Computed values

At the HSE06 level, CaTl2Se2O8 (R-3m) shows a formation energy of -1.21 eV/atom. According to r2SCAN, TiWAlC (P-6m2) (ε_[1-100] = +1%, uniaxial) has a volume of 13.4 Å³/atom. At the MS2 level, TiAlB<sub>4</sub> (P6/mmm) ((11-20)-plane biaxial strain: -3%) shows a density of states within about 0.4 eV of the Fermi level of 0.191 states/eV per atom. At the HSE12 level, TiNi<sub>5</sub>Cu<sub>2</sub> (I4/mmm) ((001)-plane biaxial strain: +0.8%) shows a density of states within about 0.2 eV of the Fermi level of 0.184 states/eV per atom, an energy relative to the unstrained cell of 0.629 meV/atom and a mean in-plane stress, positive in tension of 1.100 GPa. At the HSE06+BSE level, hexagonal LiO (P63/mmc) (+1.5% uniaxial strain along [1-100], other dimensions held) shows a binding energy of the lowest direct exciton of 2.576 eV. According to SevenNet-0 (machine-learned potential), tetragonal perovskite strontium stannate ((001)-plane biaxial strain: +1.5%) has an energy relative to the unstrained cell of 4.578 meV/atom and a mean in-plane stress, positive in tension of 3.482 GPa. At the PBEsol+D3 level, Ga2SbPAs2 (P3m1) (on the lattice of Ga2AlPAs2) shows a calculated band gap of 0.00 eV. According to r2SCAN, La<sub>2</sub>AsN (Fd-3m) has a density of 6.448 g/cm³, a mean distance to the nearest neighbour of 2.809 Å and a lattice constant a of 11.48 Å. When unstrained Ge (Fd-3m) is measured, the hole mass is 0.3 m_e (298 K). According to PBEsol, ST12 germanium ((001)-plane biaxial strain: +0.5%) has a hole mass (harmonic mean over directions) of 0.264 m_e, an energy relative to the unstrained cell of 0.473 meV/atom and a mean in-plane stress, positive in tension of 0.759 GPa. According to LDA, FeCo<sub>3</sub>Ge (Cmcm) (under 6 GPa) has a density of states within about 0.2 eV of the Fermi level of 1.117 states/eV per atom, a spin polarisation near the Fermi level of -56.32 % and a largest spin moment on one atom of 2.580 μB. At the PET-OMat-S (machine-learned potential) level, PtCo<sub>4</sub>Al<sub>5</sub> (P4/m) shows a shear modulus (Hill average) of 59.28 GPa, a Young's modulus (Hill average) of 159.3 GPa, an elastic constant C11 of 267.0 GPa, an elastic constant C12 of 86.80 GPa, an elastic constant C13 of 161.7 GPa and an elastic constant C33 of 179.6 GPa. According to evGW0@r2SCAN, NaLiSc<sub>2</sub>S<sub>4</sub> (P3m1) (under 4 GPa) has a calculated smallest direct gap of 4.313 eV. According to PET-MAD-S 1.6 (machine-learned potential), Ag3AuCd2Ge2S4Se4 (C2) has a shear modulus (Hill average) of 13.00 GPa, a Young's modulus (Hill average) of 35.47 GPa, a Poisson's ratio (Hill average) of 0.364, a longitudinal speed of sound in a polycrystal of 3.295 km/s, a transverse speed of sound in a polycrystal of 1.524 km/s and an elastic Debye temperature of 175.4 K. Experiment gives ScCo2Sn (Fm-3m) a saturation moment per atom of 0.255 μB (at 4.2 or 5 K). According to SOGGA, L21 ScCo<sub>2</sub>Sn has a net magnetic moment of 0.26 μB/atom. At the r2SCAN level, Ag<sub>2</sub>Cu<sub>4</sub>Ir (Imm2) shows a volume of 13.7 Å³/atom. At the HSE06 level, La<sub>4</sub>BiS<sub>7</sub> (P-4m2) (under 2 GPa) shows a volume of 23.3 Å³/atom. At the PBEsol level, MgNi<sub>2</sub> (Fd-3m) shows a Poisson's ratio (Hill average) of 0.280, a longitudinal speed of sound in a polycrystal of 6.207 km/s, a transverse speed of sound in a polycrystal of 3.432 km/s and an elastic Debye temperature of 488.2 K. At the SOGGA level, La2Pd3Au4 (Fmmm) shows a density of states within about 0.2 eV of the Fermi level of 0.410 states/eV per atom. At the optB88-vdW level, Pd<sub>2</sub>AuSn (P4/mmm) shows an elastic constant C13 of 135.7 GPa, an elastic constant C33 of 154.0 GPa, an elastic constant C44 of 48.98 GPa, a Poisson's ratio (Hill average) of 0.419, a longitudinal speed of sound in a polycrystal of 3.651 km/s and a transverse speed of sound in a polycrystal of 1.363 km/s. According to rev-vdW-DF2, Ti<sub>2</sub>Pd<sub>3</sub>NiGe<sub>3</sub> (Amm2) (remark: doubtful: it includes the strain energy of another functional's geometry) has a formation energy of -0.49 eV/atom. Measurements on unstrained PdSn3 (Cmce) find a volume of 22.60 Å³/atom (diffraction). At the PBEsol level, PdSn<sub>3</sub> (Cmce) ((001)-plane biaxial strain: +1%) shows a volume of 22.6 Å³/atom. At the AM05 level, TiVCSi (P-3m1) (-1.6% uniaxial strain along [0001]) shows a density of states within about 0.2 eV of the Fermi level of 0.419 states/eV per atom, an energy relative to the unstrained cell of 2.637 meV/atom and a uniaxial stress, positive in tension of -4.609 GPa. At the r2SCAN level, fcc silver ((111)-plane biaxial strain: +0.75%) shows a longest distance from Ag to its first shell of neighbours of 2.924 Å. At the PET-MAD-S 1.6 (machine-learned potential) level, Si5GeC4 (Imm2) (+1% uniaxial strain along [100]) shows an energy relative to the unstrained cell of 1.050 meV/atom and a uniaxial stress, positive in tension of 2.868 GPa. According to mBEEF, Co<sub>3</sub>Ni (P6<sub>3</sub>/mmc) (under 8 GPa) has a net magnetic moment of 1.46 μB/atom. According to HSE06, MgSr (Pm-3m) (remark: doubtful) has a Poisson's ratio (Hill average) of 0.258. At the rVV10 level, C<sub>4</sub>H<sub>9</sub>NO<sub>4</sub>Se (Pc) (remark: doubtful) shows a mean electron effective mass of 2.91 m_e. According to LDA, CdHg<sub>2</sub>S<sub>3</sub> (Cc) has a formation energy of -0.42 eV/atom. At the r2SCAN level, Sn<sub>4</sub>B<sub>2</sub>TeSe (P-6m2) shows a density of states within about 0.2 eV of the Fermi level of 0.318 states/eV per atom. According to PBEsol, SnAl<sub>2</sub>O<sub>4</sub> (Cmcm) (remark: without LO-TO splitting) has a highest zone-center phonon frequency of 675 cm-1. According to MS2, MnP-type palladium monogermanide (under 5 GPa) has a density of states within about 0.2 eV of the Fermi level of 0.232 states/eV per atom. At the r2SCAN level, RaCd<sub>2</sub>P<sub>2</sub> (P-3m1) shows a mean electron effective mass of 0.10 m_e.